In2GaAlS6 in R3, R3 order with 50% unlike pairs by GGA-PBEsol => volume 19.7 Å³/atom
Y2Sc4InN7 in I4mm by PET-OMAD-S+D3(BJ) (machine-learned potential) => volume 12.0 Å³/atom
HfZr2N3 in Cmcm, biaxial ε∥ = -2%, (001) plane by GGA-PBEsol => volume 11.3 Å³/atom
In2AlPAs2 in Imm2 by r²SCAN => volume 25.5 Å³/atom
CaI2 in P63mc by PET-OMat-S+D3(BJ) (machine-learned potential) => volume 39.5 Å³/atom
SrCaTi2O6 in Cmmm by GGA-PBE => volume 11.9 Å³/atom
LiFe2ZnAs2 in P4mm, +1% uniaxial strain along [001] by GGA-PBE => volume 14.4 Å³/atom
Pb2HfTiO6 in I4/m by PET-MAD-S 1.6+D3(BJ) (machine-learned potential) => volume 12.9 Å³/atom
In4As3P in P-43m, +2.25% uniaxial strain along [001] by GFN1-xTB (tight binding) => volume 27.8 Å³/atom
GaAlN2 in R3m, R3m ordering, 25% unlike pairs by SevenNet-0+D3(BJ) (machine-learned potential) => volume 11.0 Å³/atom
Pb4SSe3 in I4/mmm by GGA-PBEsol => volume 27.8 Å³/atom
Hf4MoTa5Si6 in P3 by GGA-PBEsol => volume 16.5 Å³/atom
24R-silicon carbide, biaxial ε∥ = +1.5%, (0001) plane by Tersoff (force field) => volume 10.4 Å³/atom; vs experimental value: unstrained SiC (24-layer polytype, R3m): volume 10.37 Å³/atom (diffraction)
MnP-type nickel monosilicide, uniaxial strain ∥ [001]: +1.2% by GFN1-xTB (tight binding) (remark: doubtful: it relaxed to a cell whose proportions differ from the given one's by over 8%) => volume 14.0 Å³/atom; vs experimental value: unstrained NiSi (Pnma): volume 12.10 Å³/atom (diffraction)
rock-salt lead(II) sulfide, under 3 GPa by PET-OMAD-S (machine-learned potential) => volume 24.5 Å³/atom; vs experimental value: PbS (Fm-3m) at ambient pressure: volume 25.91 Å³/atom (150 K, diffraction)
Al4P2AsSb in Pmm2, biaxial ε∥ = -3%, (010) plane by PBE+D3(BJ) => volume 22.0 Å³/atom
NbWMo in Fmm2, biaxial ε∥ = +3.6%, (001) plane by GGA-PBEsol => volume 16.7 Å³/atom
HfRhGe in P-62m by r²SCAN => volume 16.3 Å³/atom
WMoAl10 in P312, biaxial ε∥ = +2%, (0001) plane by GGA-PBEsol => volume 15.7 Å³/atom
W2NbCrN4 in P3m1, biaxial ε∥ = +2%, (0001) plane by r²SCAN => volume 10.1 Å³/atom
cubic PTO in Pm-3m by optB88-vdW => volume 12.6 Å³/atom; vs experimental value: PbTiO3 (P4mm): volume 12.66 Å³/atom (90 K, diffraction)
tantalum in I4/mmm by r2SCAN+rVV10 => volume 18.3 Å³/atom; vs experimental value: Ta (P-421m): volume 18.34 Å³/atom (diffraction)
ZrTa3Nb4N8 in P3m1, -1% biaxial strain in the (0001) plane by GGA-PBE => volume 10.7 Å³/atom
LaPd2In in P6_3/mmc, under 4 GPa by PET-OMat-S (machine-learned potential) => volume 21.5 Å³/atom; vs experimental value: LaPd2In (P63/mmc) at ambient pressure: volume 21.84 Å³/atom (293 K, diffraction)
GeNbCSn in R3m by DFT-LDA => volume 18.6 Å³/atom
Bi2RuFeO6 in R3, biaxial ε∥ = -1%, (0001) plane by GGA-PBEsol => volume 12.1 Å³/atom
CaC2-type barium peroxide by optB88-vdW => volume 17.0 Å³/atom; vs experimental value: volume 16.33 Å³/atom (diffraction)
Ge7C in R3 by SevenNet-l3i5 (machine-learned potential) => volume 19.4 Å³/atom
SrHg in Cmcm by GGA-PBEsol => volume 32.0 Å³/atom; vs experimental value: SrHg (Pm-3m): volume 30.93 Å³/atom (diffraction)
Li2SnWO6 in P4/m, under 10 GPa by PET-OMAD-S (machine-learned potential) => volume 10.6 Å³/atom
Ba2ScBiO6 in P4/mmm by GGA-PBE => volume 15.5 Å³/atom
murdochite-type Ni6MnO8 by PBE+U => volume 9.9 Å³/atom; vs experimental value: volume 9.60 Å³/atom (diffraction)